According to TPSS, a V_W⁰ center in TaW₂N₃ (#187) (24-atom host supercell) has a N(E) within ~0.4 eV of EF of 0.242 states/eV per atom.
At the PBEsol level, a neutral Au vacancy in Au2Ag (P-3m1) (27-atom cell) shows a mean radial displacement of the defect's first coordination shell (positive outward) of -0.049 Å and a maximum atomic displacement in the host lattice of 0.055 Å.
According to PBEsol, MgZn₅S₃Te₃ (#157) has a bulk modulus B0 of 56 GPa.
At the r2SCAN+D3(BJ) level, Ag₇In₃ (#156) shows a N(E) within ~0.4 eV of EF of 0.309 states/eV per atom.
According to PBE, pyrite-type iridium disulfide (remark: doubtful) has a N(E) within ~0.4 eV of EF of 0.691 states/eV per atom.
In the lab, undoped MgF2 (P42/mnm) shows an optical gap of 11.8 eV (single crystal). At the PBE0@PBE level, an O_F center in rutile magnesium fluoride (#136) (1 of 16 replaced) (remark: doubtful) shows a calculated largest eigenvalue gap in the neighborhood of the Fermi level of 5.104 eV.
At the PBEsol level, the (11-20) facet of KO₃Cl phase II (slab thickness = 8.6 Å) shows an E_vac − E_VBM of 6.48 eV.
According to HSEsol, an atomically thin sheet of antimony trisulfide (Sb₂S₃) (-0.5% in-plane biaxial strain) has a calculated largest eigenvalue gap in the neighborhood of the Fermi level of 1.091 eV and a calculated energy gap between occupied and unoccupied states of 1.091 eV.
At the PBEsol level, a V_Pd⁰ center (site 1 of 2) in MnPd₂ (#62) (supercell of 24 atoms, under manganese-rich conditions) shows a formation energy E_f of 1.62 eV.
At the MACE-MPA-0+D3(BJ) (machine-learned potential) level, an As_S center (site 3 of 3) in HfZrSe₃S₃ (#6) (1 of 12 replaced) shows a substitutional energy of 1.90 eV.
According to PBEsol+D3, AlBNP (P-6m2) (under +1.5% of biaxial strain in the (0001) plane (on the ordered crystal's own axes)) has a calculated largest eigenvalue gap in the neighborhood of the Fermi level of 0.494 eV and a calculated energy gap between occupied and unoccupied states of 0.494 eV.
At the HSE06 level, a sheet of Bi4Sb2Te9 shows an electron affinity (EA) of 4.36 eV.
According to PBE, the (100) facet of Li₃AgCl₃Br (#107) (slab thickness = 7.8 Å) has an E_vac − E_VBM of 5.95 eV.
At the PET-OMat-S (machine-learned potential) level, Li₂Sb₂Se₃S (#6) shows an average volume per atom of 23.8 Å^3/atom.
At the LDA level, a neutral S vacancy (site 1 of 6) in HgCdS2 (Cm) (36-atom cell, from the pure elements) (remark: doubtful: it includes the strain energy of another functional's geometry) shows a formation energy E_f of 2.42 eV.
According to WC, the (11-20) facet of LiCuClBr (#156) (slab thickness = 9.7 Å) has an electron affinity (EA) of 2.66 eV.
At the LDA level, a B_Ge center (site 2 of 2) in MgZnGe₂O₆ (#146) (1 of 8 replaced) shows a calculated largest eigenvalue gap in the neighborhood of the Fermi level of 2.675 eV and a calculated energy gap between occupied and unoccupied states of 0.000 eV.
At the rev-vdW-DF2 level, TiW₂ (#65) shows a N(E) within ~0.2 eV of EF of 0.974 states/eV per atom.
According to PBE, cadmium germanium arsenide (CdGeAs₂) (#38) has a N(E) within ~0.4 eV of EF of 0.283 states/eV per atom.
According to r2SCAN, the (11-20) facet of SnGe₃ (#160) (film thickness: 10.6 Å, termination: H) has a calculated lowest direct bandgap of 0.685 eV.
At the PBE level, C substituting for B (next to 2 B, 3 Fe and 4 Ni) in FeNiB2 (Pmn21) (1 in 16) shows a N(E) within ~0.4 eV of EF of 0.533 states/eV per atom, a spin polarisation in the vicinity of the Fermi level of -20.74 %, a total spin magnetic moment of the cell of 2.368 μB and a largest on-site spin moment of 0.616 μB.
At the r2SCAN level, the (11-20) facet of NiPt (#187) (slab thickness = 9.4 Å) shows a N(E) within ~0.2 eV of EF of 0.884 states/eV per atom, a spin polarisation in the vicinity of the Fermi level of -59.71 % and a largest on-site spin moment of 1.052 μB.
According to LDA, an atomically thin sheet of nickel bromide (NiBr₂) (#166) (3-layer stack) has a largest on-site spin moment of 1.306 μB.
Experimentally, EuTe (Fm-3m) has a volume of 35.68 Å³/atom (diffraction). According to PBEsol, europium telluride (EuTe) (#225) has an average volume per atom of 32.4 Å^3/atom.
At the r2SCAN+rVV10 level, the (110) facet of D03-ordered Fe₃Co (slab thickness = 4.0 Å) shows a work function Φ of 4.74 eV.
At the PBEsol level, LaScBr₄Cl₂ (#6) (remark: doubtful) shows a me* of 1.94 mₑ.
At the PBEsol level, a Mg_V⁰ center in LiMgVO₄ (#63) (28-atom host supercell) shows a mean radial displacement of the defect's first coordination shell (positive outward) of 0.209 Å and a maximum atomic displacement in the host lattice of 0.268 Å.
According to PBE+D3(BJ), a Bi_Mo center (next to 6 S) in molybdenum sulfide selenide (MoSeS) (#164) (1 of 12 replaced) has a calculated energy gap between occupied and unoccupied states of 0.000 eV.
According to HSE06, an atomically thin sheet of rhombohedral tungsten disulfide (1L) has an electron affinity (EA) of 3.63 eV.
According to HSE06@PBE, Cd₆TeS₃Se₂ (#8) has a calculated bandgap energy of 1.20 eV.
In experiments on PbMoO4 (I41/a), the volume is 14.90 Å³/atom (diffraction). According to r2SCAN, wulfenite (PbMoO4) (I41/a) has an average volume per atom of 15.0 Å^3/atom.
According to LDA, the (001) facet of ReSTe (#216) (slab thickness = 10.0 Å) (remark: doubtful: it includes the strain energy of another functional's geometry) has a specific surface energy of 0.83 J/m2.